A two-dimensional (2D) nanosheet of CrCl3 was studied in SevenNet-l3i5 (machine-learned potential) (remark: without LO-TO splitting), where its top zone-centre optical mode equals 378 cm⁻¹.

antifluorite Rb2Se in Fm-3m (+1.6% biaxial strain in the (110) plane) was studied in r²SCAN+D3(BJ)-ATM (remark: without LO-TO splitting), where its top zone-centre optical mode equals 104 cm⁻¹.

hexagonal CuCo3 in P-6m2 was studied in PET-OMat-S (machine-learned potential) (remark: without LO-TO splitting), where its top zone-centre optical mode equals 277 cm⁻¹.

As measured, unstrained SnS2 (P-3m1) has a highest zone-centre phonon of 339 cm⁻¹ (single crystal, room-temperature far-infrared reflectivity). 2H-SnS2 in P-3m1 (ε_[1-100] = -1%, uniaxial) was studied in PBE+D3(BJ) (remark: without LO-TO splitting), where its top zone-centre optical mode equals 338 cm⁻¹.

Experiment gives unstrained AlSb (F-43m) a highest zone-centre phonon of 319 cm⁻¹ (infrared reststrahlen reflectivity). Within revPBE+D3(BJ), wurtzite AlSb (ε_[0001] = -0.75%, uniaxial) (remark: without LO-TO splitting) is found to have a top zone-centre optical mode of 338 cm⁻¹.

CoNiAl2 in P4/mmm (at 16 GPa) was studied in GGA-PBEsol (remark: without LO-TO splitting), where its top zone-centre optical mode equals 436 cm⁻¹.

trigonal GeSi5 in P3m1 (P = 1 GPa) was studied in GGA-PBEsol (remark: without LO-TO splitting), where its top zone-centre optical mode equals 504 cm⁻¹.

monoclinic TaIrO4 in P2_1/c was studied in PET-OMat-S (machine-learned potential) (remark: without LO-TO splitting), where its top zone-centre optical mode equals 797 cm⁻¹.

cubic NaBaLaTeO6 in F-43m was studied in SevenNet-l3i5 (machine-learned potential) (remark: without LO-TO splitting), where its top zone-centre optical mode equals 730 cm⁻¹.

Sn2GeSi in P-4m2 (-0.5% biaxial strain in the (001) plane) was studied in PBE+D3 (remark: doubtful: the k-mesh, or the interpolation on it, may be too coarse; without LO-TO splitting), where its top zone-centre optical mode equals 316 cm⁻¹.

Within MACE-MPA-0 (machine-learned potential), rhombohedral Co4InGe3 in R3 (remark: without LO-TO splitting) is found to have a top zone-centre optical mode of 266 cm⁻¹.

Within SCAN, HfSnO4 in Cmmm (remark: without LO-TO splitting) is found to have a top zone-centre optical mode of 793 cm⁻¹.

ZnSiN2 in R3m was studied in GGA-PBEsol (remark: without LO-TO splitting), where its top zone-centre optical mode equals 999 cm⁻¹.

Within PET-OMat-S (machine-learned potential), FeCo2Mn in C2/m (remark: without LO-TO splitting) is found to have a top zone-centre optical mode of 308 cm⁻¹.

Within EAM (force field), Fe3Co2 in Fmmm (remark: without LO-TO splitting) is found to have a top zone-centre optical mode of 308 cm⁻¹.

In experiments on unstrained SiC (3-layer polytype, F-43m), the highest zone-centre phonon is 795 cm⁻¹ (Raman). wurtzite SiC (biaxial ε∥ = +1.2%, (10-10) plane) was studied in PET-MAD-S 1.6 (machine-learned potential) (remark: without LO-TO splitting), where its top zone-centre optical mode equals 809 cm⁻¹.